NiAs-type TiSe: theory against experiment

Volume
- calculated, LDA: 16.16 Å³/atom
- calculated, HISS: 16.5 Å³/atom
- calculated, GGA-PBEsol: 16.48 Å³/atom
- calculated, revPBE: 17.54 Å³/atom
- calculated, BEEF-vdW: 17.4 Å³/atom
- calculated, N12: 16.1 Å³/atom
- calculated, HSE06: 16.65 Å³/atom
- calculated, GGA-PBE: 17.24 Å³/atom
- calculated, MACE-MPA-0 (machine-learned potential): 17.28 Å³/atom
- calculated, PET-OMat-S (machine-learned potential): 17.23 Å³/atom
- calculated, r2SCAN+SOC: 17.14 Å³/atom
- calculated, PET-MAD-S 1.6 (machine-learned potential): 17.26 Å³/atom
- calculated, r²SCAN: 18.05 Å³/atom
- calculated, r2SCAN+rVV10: 17.02 Å³/atom
- experiment: 17.06 Å³/atom (diffraction)

Lattice constant a
- calculated, GGA-PBE: 3.416 Å
- calculated, r²SCAN: 3.427 Å
- experiment: 3.56 Å (NiAs type (B8))
- experiment: 3.566 Å (hexagonal)
- experiment: 3.571 Å (B8_1)

Lattice constant c
- calculated, GGA-PBE: 6.82 Å
- calculated, r²SCAN: 6.747 Å
- experiment: 6.233 Å (hexagonal)
- experiment: 6.22 Å (NiAs type)